Calculated properties

Compound; Space group; Method; Result; measured
monoclinic rubidium bismuth neptunium telluride (Rb3Bi2NpTe6); C2/m; r²SCAN+rVV10; largest spin magnetic moment in an atom-centered sphere 3.85 μ_B; -
hexagonal chromium gallium carbide (Cr2GaC); P63/mmc; r2SCAN; "largest spin magnetic moment in an atom-centered sphere 1.84 μ_B; energy of the most stable non-altermagnetic spin configuration with respect to the most stable altermagnetic one -174 meV per magnetic atom"; -
orthorhombic Y-Co-Al compound Y5Co2Al2; Pbam; r2SCAN; "largest spin magnetic moment in an atom-centered sphere 1.09 μ_B; energy of the most stable non-altermagnetic spin configuration with respect to the most stable altermagnetic one -14 meV per magnetic atom"; -
tetragonal IrOCl3; P42/mnm; r²SCAN+rVV10; largest spin magnetic moment in an atom-centered sphere 0.13 μ_B; -
orthorhombic sodium copper indium fluoride (Na2CuInF7); Pnma; r²SCAN+U; "largest spin magnetic moment in an atom-centered sphere 0.81 μ_B; average spin splitting within 1 eV below the valence band maximum 0.002 eV; average spin splitting within 1 eV above the conduction band minimum 0.002 eV; energy of the most stable non-altermagnetic spin configuration with respect to the most stable altermagnetic one 0.0 meV per magnetic atom"; -
tetragonal Cr-Pd-Ga compound Cr3Pd12Ga; P4/mmm; r2SCAN; largest spin magnetic moment in an atom-centered sphere 3.45 μ_B; -
orthorhombic strontium actinium copper oxide (SrAcCuO4); Cmcm; r2SCAN; largest spin magnetic moment in an atom-centered sphere 0.75 μ_B; -
trigonal calcium manganese phosphide (CaMn2P2); P-3m1; r2SCAN; largest spin magnetic moment in an atom-centered sphere 3.84 μ_B; ordered moment 4.2 μB (for Mn, give or take 0.5, at a low temperature, by neutron diffraction, on a single crystal)
rhombohedral calcium lanthanum bismuth oxide (CaLa2BiO6); R3; r2SCAN; largest spin magnetic moment in an atom-centered sphere 0.17 μ_B; -
orthorhombic yttrium molybdenum oxide (Y4Mo4O11); Pbam; r²SCAN+U; "largest spin magnetic moment in an atom-centered sphere 1.46 μ_B; average spin splitting within 1 eV below the valence band maximum 0.003 eV; average spin splitting within 1 eV above the conduction band minimum 0.003 eV; energy of the most stable non-altermagnetic spin configuration with respect to the most stable altermagnetic one 0.0 meV per magnetic atom"; -
monoclinic cesium ruthenium oxide (Cs4RuO5); C2; r2SCAN; largest spin magnetic moment in an atom-centered sphere 0.87 μ_B; -
orthorhombic Cr-Rh-Zn compound Cr5Rh6Zn; Immm; r2SCAN; largest spin magnetic moment in an atom-centered sphere 2.88 μ_B; -
Tl3LaPu2S6; C2/m; r²SCAN+rVV10; largest spin magnetic moment in an atom-centered sphere 4.71 μ_B; -
cubic V-Au-Al compound V6AuAl; Pm-3; r2SCAN; largest spin magnetic moment in an atom-centered sphere 1.03 μ_B; -
monoclinic Sc-Ti-Co compound Sc2TiCo2; C2/c; r2SCAN; "largest spin magnetic moment in an atom-centered sphere 0.17 μ_B; average spin splitting within 1 eV below the valence band maximum 0.029 eV; average spin splitting within 1 eV above the conduction band minimum 0.021 eV; energy of the most stable non-altermagnetic spin configuration with respect to the most stable altermagnetic one -1.8 meV per magnetic atom"; -
monoclinic calcium silver tungsten oxide (Ca2AgWO6); P21/c; r2SCAN; "largest spin magnetic moment in an atom-centered sphere 0.39 μ_B; energy of the most stable non-altermagnetic spin configuration with respect to the most stable altermagnetic one -9.1 meV per magnetic atom"; -
monoclinic Ba2CaCuNi2F14; C2/c; r²SCAN+U; "largest spin magnetic moment in an atom-centered sphere 0.93 μ_B; average spin splitting within 1 eV below the valence band maximum 0.011 eV; average spin splitting within 1 eV above the conduction band minimum 0.019 eV; energy of the most stable non-altermagnetic spin configuration with respect to the most stable altermagnetic one 0.1 meV per magnetic atom"; -
monoclinic Sc-Co-Zn compound Sc4CoZn; C2/c; r2SCAN; largest spin magnetic moment in an atom-centered sphere 0.18 μ_B; -
monoclinic NiGa2TeO6; C2/c; r²SCAN+U; largest spin magnetic moment in an atom-centered sphere 1.70 μ_B; -
tetragonal thallium ruthenium chloride (Tl2RuCl6); I4/mmm; r²SCAN+rVV10; largest spin magnetic moment in an atom-centered sphere 1.28 μ_B; -
orthorhombic barium manganese hafnium telluride (Ba2MnHfTe5); Cmc21; r²SCAN+rVV10; "largest spin magnetic moment in an atom-centered sphere 4.23 μ_B; energy of the most stable non-altermagnetic spin configuration with respect to the most stable altermagnetic one -28 meV per magnetic atom"; -
triclinic Cu2FeAsO6; P1; r²SCAN+U; largest spin magnetic moment in an atom-centered sphere 3.91 μ_B; -
monoclinic silver copper aluminum fluoride (AgCuAlF6); C2/c; r²SCAN+U; largest spin magnetic moment in an atom-centered sphere 0.81 μ_B; -
trigonal TlCr(SeO4)2; P-3; r2SCAN; largest spin magnetic moment in an atom-centered sphere 2.40 μ_B; -
orthorhombic CH5MnO4P; Pnma; r²SCAN+rVV10; "largest spin magnetic moment in an atom-centered sphere 4.18 μ_B; energy of the most stable non-altermagnetic spin configuration with respect to the most stable altermagnetic one 0.0 meV per magnetic atom"; -
tetragonal V-Co-Ga compound VCo5Ga4; P4/mmm; r2SCAN; largest spin magnetic moment in an atom-centered sphere 1.32 μ_B; -
orthorhombic Sr-Rh-Ir compound Sr2Rh2Ir; Immm; r2SCAN; largest spin magnetic moment in an atom-centered sphere 0.53 μ_B; -
C10H28Co2N2O18; P-1; r²SCAN+U+rVV10; largest spin magnetic moment in an atom-centered sphere 2.62 μ_B; -
tetragonal Ti-In compound Ti8In; I4/mmm; r2SCAN; largest spin magnetic moment in an atom-centered sphere 0.42 μ_B; -
MgVPt6; P4/mmm; r2SCAN; largest spin magnetic moment in an atom-centered sphere 1.23 μ_B; -
tetragonal Hf-Co-Ir compound Hf2Co2Ir; P4/mbm; r2SCAN; "largest spin magnetic moment in an atom-centered sphere 0.93 μ_B; average spin splitting within 1 eV below the valence band maximum 0.057 eV; average spin splitting within 1 eV above the conduction band minimum 0.066 eV; maximum spin polarisation of the current 10 %; energy of the most stable non-altermagnetic spin configuration with respect to the most stable altermagnetic one 2.0 meV per magnetic atom"; -
tetragonal Mn-Ru-Al compound MnRu4Al5; P4/mmm; r2SCAN; largest spin magnetic moment in an atom-centered sphere 3.56 μ_B; -